First-principles data

| Crystal | Space group | System | Theory | Result | measured |
|---|---|---|---|---|---|
| Cr3B4 | Immm | +3% biaxial strain in the (100) plane | PBEsol | cell parameter a 2.832 Å; unit cell dimension b 3.011 Å; c-axis lattice parameter 13.33 Å; crystal density 5.822 g/cm^3; mean nearest-neighbour (NN) spacing 1.949 Å; minimum first-shell distance around B 1.767 Å | Cr3B4 (Immm): a = 2.952, b = 2.986, c = 13.02 Å (diffraction, on the paper's own axes); unstrained Cr3B4 (Immm): density 5.763 g/cm³ (X-ray density) |
| Fe2BSb | P21 | +2.25% equibiaxial strain in (001) | PBE | cell parameter a 4.169 Å; unit cell dimension b 5.137 Å; c-axis lattice parameter 5.341 Å; crystal density 7.115 g/cm^3; mean nearest-neighbour (NN) spacing 2.169 Å; minimum first-shell distance around Fe 1.974 Å | - |
| NbTaLi2O6 | R3 | uniaxial [11-20] strain of +1.2% | PBEsol | cell parameter a 5.146 Å; c-axis lattice parameter 13.75 Å; crystal density 6.019 g/cm^3; mean nearest-neighbour (NN) spacing 1.933 Å; minimum first-shell distance around Ta 1.905 Å; distance from Ta to its farthest first-shell neighbor 2.091 Å | - |
| GaIn3Se3S | P3m1 | -1.5% equibiaxial strain in (0001) | PBE+D3(BJ) | cell parameter a 3.858 Å; c-axis lattice parameter 16.55 Å; crystal density 5.315 g/cm^3; mean nearest-neighbour (NN) spacing 2.568 Å; minimum first-shell distance around Ga 2.509 Å; distance from Ga to its farthest first-shell neighbor 2.613 Å | - |
| TiVO4 | P21/c | +0.5% biaxial strain in the (001) plane | LDA | cell parameter a 5.380 Å; unit cell dimension b 4.550 Å; c-axis lattice parameter 5.336 Å; crystal density 4.590 g/cm^3; mean nearest-neighbour (NN) spacing 1.891 Å; minimum first-shell distance around O 1.881 Å | - |
| SiGe | P-6m2 | uniaxial [11-20] strain of +2% | PBEsol | cell parameter a 3.907 Å; c-axis lattice parameter 6.427 Å; crystal density 3.889 g/cm^3; mean nearest-neighbour (NN) spacing 2.380 Å; minimum first-shell distance around Si 2.365 Å; distance from Si to its farthest first-shell neighbor 2.412 Å | - |
| NiAs-type MoN | P63/mmc | +1% biaxial strain in the (0001) plane | PBEsol | cell parameter a 2.859 Å; c-axis lattice parameter 5.612 Å; crystal density 9.190 g/cm^3; mean nearest-neighbour (NN) spacing 2.166 Å; minimum first-shell distance around N 2.166 Å; distance from N to its farthest first-shell neighbor 2.166 Å | unstrained MoN (hexagonal): density 9.18 g/cm³ (theoretical density) |
| W3TeO12 | Cm | at p = 5 GPa | r2SCAN | cell parameter a 10.63 Å; unit cell dimension b 10.63 Å; c-axis lattice parameter 3.809 Å; crystal density 6.726 g/cm^3; mean nearest-neighbour (NN) spacing 1.824 Å; average of the 6 shortest interatomic distances from the Te site 1.885 Å | - |
| WHfO5 | Pmn21 | uniaxial [001] strain of -1.5% | r2SCAN | cell parameter a 3.859 Å; unit cell dimension b 3.939 Å; c-axis lattice parameter 13.01 Å; crystal density 7.429 g/cm^3; mean nearest-neighbour (NN) spacing 1.885 Å; minimum first-shell distance around W 1.760 Å | - |
| MoWSe4 | - | 2D form | PBE | cell parameter a 3.319 Å; unit cell dimension b 5.749 Å; mean nearest-neighbour (NN) spacing 2.543 Å; thickness d from the bottommost to the topmost atom 3.349 Å | - |
| stannite CZTSe | - | uniaxial [001] strain of -3% | PBEsol | cell parameter a 5.734 Å; c-axis lattice parameter 10.99 Å; crystal density 5.764 g/cm^3; mean nearest-neighbour (NN) spacing 2.417 Å; minimum first-shell distance around Se 2.382 Å; distance from Se to its farthest first-shell neighbor 2.588 Å | unstrained Cu2ZnSnSe4 (I-42m): a = 5.688, c = 11.401 Å (powder XRD); unstrained Cu2ZnSnSe4 (stannite, I-42m): density 5.67 g/cm³ (298 K) |
| potassium iron(II) fluoride | P4/mmm | - | PBEsol | cell parameter a 4.071 Å; c-axis lattice parameter 4.138 Å; crystal density 3.679 g/cm^3; mean nearest-neighbour (NN) spacing 2.211 Å; minimum first-shell distance around K 2.879 Å; distance from K to its farthest first-shell neighbor 2.903 Å | - |
| CrAgS2O8 | C2/m | - | PBE+U | cell parameter a 8.240 Å; unit cell dimension b 5.219 Å; c-axis lattice parameter 7.636 Å; β angle of the conventional unit cell 93.60 degrees | - |
| scandium aluminate | R-3 | at p = 4.5 GPa | PBEsol | cell parameter a 5.006 Å; c-axis lattice parameter 13.58 Å; crystal density 4.055 g/cm^3; mean nearest-neighbour (NN) spacing 1.908 Å; average of the 3 shortest interatomic distances from the Sc site 2.016 Å | ScAlO3 (perovskite, Pnma) at ambient pressure: density 4.28 g/cm³ |
| α-cristobalite germanium dioxide | - | +2.4% equibiaxial strain in (001) | PBEsol | cell parameter a 5.100 Å; c-axis lattice parameter 7.118 Å; crystal density 3.754 g/cm^3; mean nearest-neighbour (NN) spacing 1.752 Å; minimum first-shell distance around O 1.752 Å; distance from O to its farthest first-shell neighbor 1.756 Å | unstrained GeO2 (α): density 6.239 g/cm³; unstrained GeO2 (α-cristobalite type, P41212): a = 4.99, c = 7.06 Å |
| Sn3ZrO8 | Fmm2 | at p = 3 GPa | PBEsol | cell parameter a 6.363 Å; unit cell dimension b 14.63 Å; c-axis lattice parameter 14.70 Å; crystal density 2.791 g/cm^3; mean nearest-neighbour (NN) spacing 1.907 Å; average of the 4 shortest interatomic distances from the Zr site 1.918 Å | - |
| VTiHf2O8 | P2 | - | PBEsol | cell parameter a 5.445 Å; unit cell dimension b 5.463 Å; c-axis lattice parameter 5.675 Å; crystal density 6.527 g/cm^3; mean nearest-neighbour (NN) spacing 1.933 Å; β angle of the conventional unit cell 118.4 degrees | - |
| AlIn2ScN4 | P4mm | - | PBE | cell parameter a 3.217 Å; c-axis lattice parameter 9.053 Å; crystal density 6.339 g/cm^3; mean nearest-neighbour (NN) spacing 2.130 Å; minimum first-shell distance around Sc 2.063 Å; distance from Sc to its farthest first-shell neighbor 2.406 Å | - |
| TiWO5 | Pmn21 | -0.5% biaxial strain in the (010) plane | PBEsol | cell parameter a 3.755 Å; unit cell dimension b 3.869 Å; c-axis lattice parameter 12.45 Å; crystal density 5.723 g/cm^3; mean nearest-neighbour (NN) spacing 1.797 Å; minimum first-shell distance around W 1.755 Å | - |
| tellurium | C2/m | at p = 0.5 GPa | PBEsol | cell parameter a 7.483 Å; unit cell dimension b 4.316 Å; c-axis lattice parameter 5.699 Å; crystal density 6.907 g/cm^3; mean nearest-neighbour (NN) spacing 3.091 Å; minimum first-shell distance around Te 3.091 Å | Te (hcp) at ambient pressure: density 6240 kg/m³ |
| BiSbTe3 | R3m | - | PBE+D3(BJ) | cell parameter a 4.331 Å; c-axis lattice parameter 29.97 Å; crystal density 7.300 g/cm^3; mean nearest-neighbour (NN) spacing 3.064 Å; minimum first-shell distance around Sb 3.012 Å; distance from Sb to its farthest first-shell neighbor 3.161 Å | - |
| LuSiGeNbO8 | I-4m2 | at p = 4 GPa | PBE | cell parameter a 6.689 Å; c-axis lattice parameter 6.096 Å; crystal density 6.047 g/cm^3; mean nearest-neighbour (NN) spacing 1.766 Å; minimum first-shell distance around Si 1.635 Å; distance from Si to its farthest first-shell neighbor 1.635 Å | - |
| SrPbRu2O6 | I-42m | - | PBE | cell parameter a 5.571 Å; c-axis lattice parameter 8.071 Å; crystal density 7.860 g/cm^3; mean nearest-neighbour (NN) spacing 2.121 Å | - |
| PdPt3Ge2Si2 | Pm | uniaxial [001] strain of +0.8% | r2SCAN | cell parameter a 5.686 Å; unit cell dimension b 3.615 Å; c-axis lattice parameter 6.139 Å; crystal density 11.76 g/cm^3; mean nearest-neighbour (NN) spacing 2.436 Å; minimum first-shell distance around Ge 2.485 Å | - |
| CuZnInSb2 | Pmmm | at 1.5 GPa | PBE | cell parameter a 3.110 Å; unit cell dimension b 3.910 Å; c-axis lattice parameter 9.472 Å; crystal density 7.025 g/cm^3; mean nearest-neighbour (NN) spacing 2.744 Å; minimum first-shell distance around In 3.083 Å | - |
| Sn4GeSi3 | R3m | +1% equibiaxial strain in (0001) | PBEsol | cell parameter a 4.266 Å; c-axis lattice parameter 41.98 Å; crystal density 4.756 g/cm^3; mean nearest-neighbour (NN) spacing 2.562 Å; minimum first-shell distance around Ge 2.545 Å; distance from Ge to its farthest first-shell neighbor 2.648 Å | - |
| Ruddlesden–Popper Ti3Ag2La2O10 | - | at p = 10 GPa | LDA | cell parameter a 3.746 Å; c-axis lattice parameter 27.03 Å; crystal density 6.981 g/cm^3; mean nearest-neighbour (NN) spacing 1.951 Å; minimum first-shell distance around O 1.719 Å; distance from O to its farthest first-shell neighbor 1.929 Å | Ti3Ag2La2O10 (I4/mmm) at ambient pressure: a = 3.825, c = 28.884 Å (diffraction) |
| CrMoSi2 | P21 | -0.8% equibiaxial strain in (001) | PBEsol | cell parameter a 4.664 Å; unit cell dimension b 4.684 Å; c-axis lattice parameter 4.733 Å; crystal density 6.556 g/cm^3; mean nearest-neighbour (NN) spacing 2.357 Å; minimum first-shell distance around Si 2.311 Å | - |
| tetragonal lithium indium oxide | - | - | PBEsol | cell parameter a 4.339 Å; c-axis lattice parameter 9.269 Å; crystal density 5.852 g/cm^3; mean nearest-neighbour (NN) spacing 2.174 Å | a = 4.312, c = 9.342 Å (single crystal, diffraction) |
| Sn6Cu5Au | P-3m1 | at p = 4 GPa | r2SCAN | cell parameter a 4.122 Å; c-axis lattice parameter 15.14 Å; crystal density 9.148 g/cm^3; mean nearest-neighbour (NN) spacing 2.581 Å; minimum first-shell distance around Sn 2.663 Å; distance from Sn to its farthest first-shell neighbor 2.792 Å | - |
| VCu6Sn6 | Cmmm | - | PBE | cell parameter a 5.374 Å; unit cell dimension b 9.378 Å; c-axis lattice parameter 9.435 Å | - |
| beta-nickel hydride | - | - | PBE | cell parameter a 3.723 Å; crystal density 7.686 g/cm^3; mean nearest-neighbour (NN) spacing 1.861 Å | a = 3.74 Å (NaCl type) |